{"formula": "HfWO5", "sg": "C2, No. 5", "xc": "DFT-r2SCAN", "cell volume per atom [Å³/atom]": 12.2}
{"formula": "NbW3S4Se4", "sg": "Pm, No. 6", "xc": "PBE+D3(BJ)", "cell volume per atom [Å³/atom]": 18.9}
{"formula": "YbNiSb half-Heusler", "case": "under biaxial strain of -1.2% in the (001) plane", "xc": "SevenNet-l3i5 (machine-learned potential)", "cell volume per atom [Å³/atom]": 21.3, "experiment": "unstrained YbNiSb (F-43m): volume 20.23 Å³/atom (diffraction)"}
{"formula": "rocksalt cesium bromide", "xc": "DFT-PBE", "cell volume per atom [Å³/atom]": 50.4}